First-principles data

SrBa2As2 (P-3m1, No. 164) by PBEsol -> average volume per atom 35.0 Å³/atom
IrCo5Ni4 (P3m1, No. 156), P = 5 GPa by PBEsol -> average volume per atom 10.8 Å³/atom
Na2Li4Ac2BiSb3 (Cm, No. 8) by r2SCAN -> average volume per atom 26.3 Å³/atom
CaSn2S3 (P-3m1, No. 164) by PBEsol+D3(BJ) -> average volume per atom 22.8 Å³/atom
pyrochlore Sc2Ge2O7 by PBEsol -> average volume per atom 10.1 Å³/atom
InAl2B2As5 (P1, No. 1), Cm chemical order, 37% hetero-pairs by PBEsol -> average volume per atom 19.6 Å³/atom
MnRu2PtNi4 (P4/mmm, No. 123) by PBEsol -> average volume per atom 11.9 Å³/atom
chalcopyrite CuGaS2 by LDA -> average volume per atom 18.0 Å³/atom [experiment: volume = 18.72 Å³/atom (diffraction)]
NaGaS2 (I-42d, No. 122) by LDA -> average volume per atom 21.9 Å³/atom
C12H8AgN5O3 (C2), at 4 GPa by rVV10 -> average volume per atom 9.3 Å³/atom [experiment: C12H8AgN5O3 (C2) at ambient pressure: volume = 11.46 Å³/atom (293 K, diffraction)]
Nb5CN4 (R-3m), at 15 GPa by r2SCAN -> average volume per atom 10.4 Å³/atom
Mo2CdC (R3m, No. 160) by PET-OMAD-S (machine-learned potential) -> average volume per atom 14.2 Å³/atom
FeZnTi2O6 (R3) by PBEsol -> average volume per atom 10.2 Å³/atom
Fe2Al3Si (Fd-3m, No. 227) by SevenNet-l3i5 (machine-learned potential) -> average volume per atom 13.0 Å³/atom
CClSb (I4mm, No. 107) by rVV10 -> average volume per atom 34.3 Å³/atom
Cu4PbSiS4Se2 (Cm, No. 8) by PBEsol -> average volume per atom 19.8 Å³/atom
Ga3In2N4Sb (Cm) by MACE-MPA-0 (machine-learned potential) -> average volume per atom 16.0 Å³/atom
Pt5S (C2/m, No. 12) by r2SCAN -> average volume per atom 15.7 Å³/atom
Zr3TaSe8 (R-3m, No. 166) by rVV10 -> average volume per atom 25.7 Å³/atom
SnPtS2Te2 (Imm2, No. 44), -2% axial strain in the [010] direction by r2SCAN -> average volume per atom 26.4 Å³/atom
CsCl-type FeSi, -1% axial strain in the [001] direction by LDA -> average volume per atom 10.0 Å³/atom
InAlPSb (P3m1, No. 156) by HSE06 -> average volume per atom 27.4 Å³/atom
PbMgSSe (R-3m, No. 166) by PBEsol -> average volume per atom 22.9 Å³/atom
NbRu2Ag (P4/mmm, No. 123) by PBEsol -> average volume per atom 14.8 Å³/atom
Zn4TeSSe2 (Cm, No. 8), +1.2% axial strain in the [010] direction by PET-OMat-S (machine-learned potential) -> average volume per atom 24.3 Å³/atom
cubic pyrochlore Ca2Ta2O7, -1% axial strain in the [110] direction by PET-OMAD-S (machine-learned potential) -> average volume per atom 12.8 Å³/atom [experiment: unstrained Ca2Ta2O7 (Fd-3m): volume = 12.67 Å³/atom (diffraction)]
CaCuAsF (P4/nmm, No. 129) by r2SCAN+D3(BJ)-ATM -> average volume per atom 16.1 Å³/atom
InGa2AlSb4 (P-42m, No. 111) by HSEsol -> average volume per atom 29.6 Å³/atom
RhCu4Al5 (C2/m), +1.5% biaxial strain in the (010) plane by r2SCAN -> average volume per atom 14.2 Å³/atom
BiSbS4 (P1, No. 1) by HSE06+D3 -> average volume per atom 24.4 Å³/atom
Zn2Hg2SeTe3 (P3m1, No. 156) by r2SCAN -> average volume per atom 30.6 Å³/atom
MnN (I4/mmm, No. 139), (001) biaxial strain, ε = +2% by r2SCAN -> average volume per atom 9.5 Å³/atom